Task: estimate the HSE12 result for a neutral vacancy on the Hf sublattice (site 2 of 4) in a sheet of ordered HfS1.75Se0.25 (36-atom supercell) (remark: doubtful: a hybrid seldom loses a moment, so this one has probably kept a false state from its start).
Answer: theoretical maximum gap around the Fermi energy 1.423 eV, total magnetization of the cell 0.000 Bohr magnetons and maximum spin magnetic moment on a single atom 0.546 Bohr magnetons

Q: What does DD-r²SCANH give for neutral interstitial H in monoclinic CoI3 (C2/m) (32-atom supercell)?
A: The theoretical maximum gap around the Fermi energy is 1.326 eV, the theoretical occupied-unoccupied gap is 1.326 eV, the total magnetization of the cell is 1 Bohr magnetons and the maximum spin magnetic moment on a single atom is 1.163 Bohr magnetons.

Q: What does hybrid DFT (HSE06) give for Hf substituting for Cd in chalcopyrite CdGeP2 (I-42d) (1 in 16)?
A: The theoretical maximum gap around the Fermi energy is 0.916 eV, the theoretical occupied-unoccupied gap is 0.496 eV, the total magnetization of the cell is 2 Bohr magnetons and the maximum spin magnetic moment on a single atom is 0.597 Bohr magnetons.
Experiment gives undoped CdGeP2 (I-42d) a band gap of 1.8 eV.

Task: estimate the optB88-vdW result for monoclinic Cu2CdSnS2Se2 (C2).
Answer: theoretical maximum gap around the Fermi energy 0.502 eV and theoretical occupied-unoccupied gap 0.000 eV